First-principles data

compound  space group  system  functional  remark  top zone-centre optical mode [cm-1]  expt.
W-Cu-Co compound W$_2$Cu$_3$Co$_3$  Amm2, #38  -  PET-OMat-S (machine-learned potential)  without LO-TO splitting  259  -
yttrium thallium gallium selenide YTl$_2$GaSe$_4$  P2/m, #10  -  PET-OMat-S (machine-learned potential)  without LO-TO splitting  194  -
ZnHgSeTe  Pmm2, #25  +0.5% biaxial strain parallel to (100)  Stillinger-Weber (force field)  without LO-TO splitting  302  -
ordered CuSe$_{0.5}$Te$_{0.5}$  P-6m2, #187  +1.6% uniaxial strain parallel to [0001]  LDA  without LO-TO splitting  188  -
Al2AsSb  R3m  +2.4% biaxial strain in the (10-10) plane, other dimensions held  PBEsol  without LO-TO splitting  333  -
titanium molybdenum nitride TiMoN$_2$  Pmm2, #25  -  SevenNet-l3i5 (machine-learned potential)  without LO-TO splitting  571  -
W-Rh-Cd compound WRhCd$_2$  Fm-3m, #225  -  MACE-MPA-0 (machine-learned potential)  without LO-TO splitting  163  -
Ga2AlAs3  P3m1  -  PET-MAD-S 1.6 (machine-learned potential)  without LO-TO splitting  367  -
Ta-Ru-Rh-Co compound TaRuRhCo  Pmmm, #47  +3% [010] uniaxial strain, lateral dimensions fixed  PET-OMat-S (machine-learned potential)  without LO-TO splitting  205  -
AlB5N3P3  P-6m2  -  GFN1-xTB (tight binding)  doubtful: it relaxed to a cell whose proportions differ from the given one's by over 8%; without LO-TO splitting  1213  -
ZrMoN2  P-6m2  -  PET-OMat-S (machine-learned potential)  without LO-TO splitting  579  -
MoSeTe  P-3m1, #164  +1% biaxial strain parallel to (0001)  PET-OMAD-S+D3(BJ) (machine-learned potential)  without LO-TO splitting  321  -
barium bismuth tantalum oxide Ba$_2$BiTaO$_6$  Pmm2, #25  -  PBEsol  without LO-TO splitting  775  -
tetragonal AgGaS$_2$  -  4 GPa  PBEsol  without LO-TO splitting  380  AgGaS2 (I-42d) at ambient pressure: highest zone-centre phonon 368 cm⁻¹ (a transverse E mode)
delta-WN  P-6m2  +1% uniaxial strain along [1-100], other dimensions held  PBEsol  without LO-TO splitting  478  -
Nb-Ni-Al compound NbNiAl$_2$  I-4m2, #119  -1.5% biaxial strain parallel to (001)  MACE-MPA-0 (machine-learned potential)  without LO-TO splitting  382  -
cuprite Cu$_2$O  -  -  vdW-DF-cx  without LO-TO splitting  648  highest zone-centre phonon 79 meV (Γ4- (Γ15-) mode)
hcp Sc  P6$_3$/mmc, #194  +2.25% biaxial strain parallel to (10-10)  PBEsol  without LO-TO splitting  215  unstrained Sc (P63/mmc): highest zone-centre phonon 230.5 cm⁻¹ (inelastic neutron scattering)
cooperite (PtS)  -  +5.4% [110]/[001] shear strain  r²SCAN  without LO-TO splitting  470  -
K-Cd-La compound KCd$_4$La  F-43m, #216  -  PET-MAD-S 1.6 (machine-learned potential)  without LO-TO splitting  149  -
copper zinc sulfide CuZnS$_2$  P3m1, #156  +2% biaxial strain parallel to (0001)  PET-MAD-S 1.6 (machine-learned potential)  without LO-TO splitting  313  -
4H-ZnS  P6$_3$mc, #186  -  PET-OMAD-S (machine-learned potential)  without LO-TO splitting  336  ZnS (F-43m): highest zone-centre phonon 277.5 cm⁻¹ (16 K, Raman scattering)
hafnium tungsten nitride HfWN$_2$  P-6m2, #187  -  vdW-DF-cx  without LO-TO splitting  580  -
FeSi-type RuSi  P2$_1$3, #198  -1.5% uniaxial strain parallel to [111]  PET-OMat-S (machine-learned potential)  without LO-TO splitting  442  -
lanthanum copper vanadium sulfide La$_2$CuVS$_6$  Fm-3m, #225  -  SevenNet-0 (machine-learned potential)  without LO-TO splitting  443  -
cubic perovskite CaHfO3  Pm-3m  -  PBE  without LO-TO splitting  611  -
Pt-Fe-Ni compound Pt$_7$FeNi$_8$  Fmmm, #69  -  MACE-MPA-0 (machine-learned potential)  without LO-TO splitting  241  -
cubic ZrO2  Fm-3m  at 6 GPa  PBE  without LO-TO splitting  569  ZrO2 (monoclinic, P21/c) at ambient pressure: highest zone-centre phonon 753 cm⁻¹ (powder, Raman spectroscopy)
Zr$_2$CN  P4/mmm, #123  +1.5% biaxial strain parallel to (100)  PBEsol  without LO-TO splitting  517  -
Al4As3Sb  R3m  -  GFN1-xTB (tight binding)  without LO-TO splitting  404  -
ordered PbSe$_{0.5}$Te$_{0.5}$  R3m, #160  using the Hg$_2$SeTe cell parameters  SevenNet-l3i5 (machine-learned potential)  without LO-TO splitting  133  -
1T-HfS$_2$  P-3m1, #164  +2% [11-20] uniaxial strain, lateral dimensions fixed  PBE+D3(BJ)  without LO-TO splitting  327  unstrained HfS2 (1T, P-3m1): highest zone-centre phonon 337.4 cm⁻¹ (single crystal, 300 K, Raman scattering)